Q: What does HSE06 give for PtCu5Ni (space group P1)?
A: The theoretical band gap Eg is 0.00 eV.

Task: estimate the HSE06 result for trilithium niobate (Li3NbO4) (space group C2/m).
Answer: theoretical band gap Eg 3.81 eV

Task: estimate the OFR2 result for TaV5C4 (space group C2/m).
Answer: theoretical band gap Eg 0.00 eV

Q: What does r2SCAN+SOC give for the (110) facet of ScHfP2 (space group I4_1/amd) (9.2 Å thick film)?
A: The theoretical band gap Eg is 0.00 eV.

Q: What does BEEF-vdW give for the (11-20) facet of trimagnesium dinitride (Mg3N2) (space group R-3c) (8.1 Å thick film)?
A: The theoretical band gap Eg is 0.40 eV.
Measurements on bulk Mg3N2 (Ia-3) find a band gap of 2.8 eV.

Task: estimate the HSE06 result for the (110) facet of NbPtSi (space group Pnma) (6.6 Å thick film).
Answer: theoretical band gap Eg 0.00 eV

Q: What does HISS give for YScSe2 (space group P-3m1)?
A: The theoretical band gap Eg is 0.00 eV.

Task: estimate the optB88-vdW result for Mg3Y3CuSi2 (space group P-62m).
Answer: theoretical band gap Eg 0.00 eV

Q: What does LDA give for HfTiS2Se2 (space group P2/m)?
A: The theoretical band gap Eg is 0.00 eV.

Q: What does PBEsol give for a (100) surface slab of Co3Ga (thickness ≈ 7 Å, In substituted for the outermost Ga)?
A: The theoretical band gap Eg is 0.00 eV.

Task: estimate the PBEsol result for the (100) surface of YTi2Al4 (space group I4/mmm) (10.3 Å film).
Answer: theoretical band gap Eg 0.00 eV

Task: estimate the LDA result for the (001) facet of SrPdSi (space group P2_13) (9.7 Å thick film).
Answer: theoretical band gap Eg 0.00 eV

Task: estimate the HSE06 result for the (110) facet of Ti4Ga5Sn (space group P4/m) (13.4 Å thick film).
Answer: theoretical band gap Eg 0.00 eV

Q: What does HSE06 give for the (111) facet of tricopper silicide (Cu3Si) (space group Pm-3m) (8.3 Å thick film)?
A: The theoretical band gap Eg is 0.00 eV.

Task: estimate the HSE06 result for Hf2Pt3 (space group I4/mmm).
Answer: theoretical band gap Eg 0.00 eV

Q: What does HSE03 give for the (001) surface of RbTiSe2 (space group C2/c) (8.3 Å film)?
A: The theoretical band gap Eg is 1.20 eV.

Task: estimate the PBEsol result for the (100) facet of CaMgCu (space group Pbcm) (5.7 Å thick film).
Answer: theoretical band gap Eg 0.00 eV

Task: estimate the LDA result for SrTeO4 (space group P2/c).
Answer: theoretical band gap Eg 2.01 eV

Task: estimate the GAM result for the (110) surface of CoPt2 (space group I4/mmm) (5.7 Å film).
Answer: theoretical band gap Eg 0.00 eV

Task: estimate the TM result for a sheet of ScGeTe3 (space group P21/m) (1 layer).
Answer: theoretical band gap Eg 0.00 eV

Task: estimate the r2SCAN result for a (001) surface slab of Y5InTe4 (slab thickness of about 9 Å, indexed in the ordered cell, In atoms nearest the surface replaced with Al).
Answer: theoretical band gap Eg 0.00 eV

Task: estimate the HSEsol result for the (101) facet of Rb2TeAt6 (space group I4/m) (20.2 Å thick film).
Answer: theoretical band gap Eg 1.72 eV

Q: What does r2SCAN+SOC give for SrSnS2F (space group P4/nmm)?
A: The theoretical band gap Eg is 0.00 eV.

Q: What does HSE12s give for a (10-10) surface slab of MgRh2 (roughly 13 angstroms thick)?
A: The theoretical band gap Eg is 0.00 eV.